Simulation summary

1. MnRhNiZn [No. 47]: DFT-PBEsol (remark: without LO-TO splitting) top optical phonon 283 cm⁻¹
2. NbPt3 [I4/mmm], +1.2% biaxial strain in the (001) plane: CHGNet 0.3.0 (machine-learned potential) volume 16.0 Å³ per atom [experiment: unstrained NbPt3 (P21/m): volume 15.35 Å³/atom (diffraction)]
3. stannite-type Cu₂ZnGeSe₄: hybrid DFT (HSE06) calculated smallest direct gap 0.882 eV [experiment: Cu2ZnGeSe4 (I-4): band gap 1.38 eV (powder, diffuse reflectance)]
4. PtPdGeSi [No. 6]: DFT (r2SCAN) density of states within about 0.2 eV of the Fermi level 0.246 states/eV per atom
5. GaAl₄P₂As₃ [No. 160], shear strain of +5.4% between the [11-20] and [0001] directions: DFT-PBEsol hole mass (harmonic mean over directions) 0.237 m_e, energy relative to the unstrained cell 7.453 meV/atom, shear stress 2.022 GPa
6. PbZrS3 [Pm-3m]: hybrid DFT (HSE06) energy of formation -1.00 eV per atom
7. Pb₃SnSe₃Te [No. 38]: CAM-B3LYP (remark: doubtful: the run may have ended in a false, metastable or unconverged electronic or spin state) calculated band gap 0.60 eV
8. InB₆N₄As₃ [No. 44], -1.6% (010) biaxial strain: DFT (r2SCAN) calculated band gap 0.00 eV
9. Sn3S4Te2 [P3m1], +1% biaxial strain in the (0001) plane: r2SCAN+D3(BJ) lattice constant a 3.833 Å, lattice constant c 18.55 Å, density 5.201 g/cm³, mean distance to the nearest neighbour 2.685 Å, shortest distance from Te to its first shell of neighbours 2.882 Å, longest distance from Te to its first shell of neighbours 2.888 Å
10. In3AlP3Sb [Pm]: PET-OMAD-S (machine-learned potential) bulk modulus 60 GPa
11. Rb2VSeCl5 [I4mm]: DFT (LDA) (remark: doubtful) mean electron mass 2.41 electron masses
12. AgAuCl₄ [No. 12], +4.5% strain applied along the [001] axis: HSE06+D3 calculated band gap 1.87 eV
13. In₃AlGaPAs₄ [No. 5], -1.5% (100) biaxial strain: hybrid DFT (HSE06) volume 25.0 Å³ per atom
14. La₂TaNbO₈ [No. 5]: hybrid DFT (HSE06) shortest distance from O to its first shell of neighbours 1.838 Å, longest distance from O to its first shell of neighbours 1.931 Å
15. Na₂MgH₄ [No. 139]: rMS-RPBEl energy of formation -0.19 eV per atom
16. Zn₂VSe₄ [No. 82], -1.2% (001) biaxial strain: DFT (r2SCAN) lattice constant a 5.509 Å, lattice constant c 11.08 Å, density 4.915 g/cm³, mean distance to the nearest neighbour 2.380 Å, shortest distance from V to its first shell of neighbours 2.350 Å, longest distance from V to its first shell of neighbours 2.350 Å